First-principles data

compound; symmetry; system; method; result; measured
ordered In0.25Al0.75P; No. 160; lattice fixed to that of InAl3As4; B3LYP; calculated VBM–CBM gap 2.52 eV; -
CsCl-type VMn; -; -; PBE; "D(E) averaged from about 0.2 eV below to about 0.2 eV above EF 0.372 states/eV per atom; ⟨vF⟩ 4.900 10⁵ m/s"; -
L10 AuCu; -; -; PET-OMat-S (machine-learned potential); V/N 14.9 A^3/atom; volume = 14.39 Å³/atom (diffraction)
fluorite-type AuGa2; -; -; PBEsol; bulk modulus K 87 GPa; -
LiAl3; No. 221; lattice fixed to that of RhAl3; PBEsol; calculated VBM–CBM gap 0.00 eV; -
NbZr2TiN4; P4/mmm; -; r2SCAN; heat of formation -1.69 eV per atom; -
RuIrAgMo; No. 156; -; PET-MAD-S 1.6 (machine-learned potential); "isotropic shear modulus μ (Hill approximation) 76.79 GPa; modulus of elasticity (Hill average) 205.1 GPa; C11 397.4 GPa; C12 204.0 GPa; C13 90.53 GPa; C33 338.5 GPa"; -
YAlN2; P3m1; at 1.5 GPa; PBEsol; (V − V0)/V0 -1.060 %; -
B2 PdIn; -; -; PBEsol; bulk modulus K 138 GPa; -
wurtzite zinc oxide; -; under biaxial strain of -2.25% in the (0001) plane; LDA; V/N 11.0 A^3/atom; unstrained ZnO (P63mc): volume = 11.90 Å³/atom (298 K, diffraction)
AgAl; No. 59; -; r2SCAN; "D(E) averaged from about 0.2 eV below to about 0.2 eV above EF 0.217 states/eV per atom; ⟨vF⟩ 9.941 10⁵ m/s; polarization-averaged intraband plasma energy 6.600 eV; ρ0λ averaged over transport directions 13.63 10⁻¹⁶ Ω m²"; -
CaGa4; No. 69; -; PBEsol; V/N 19.6 A^3/atom; -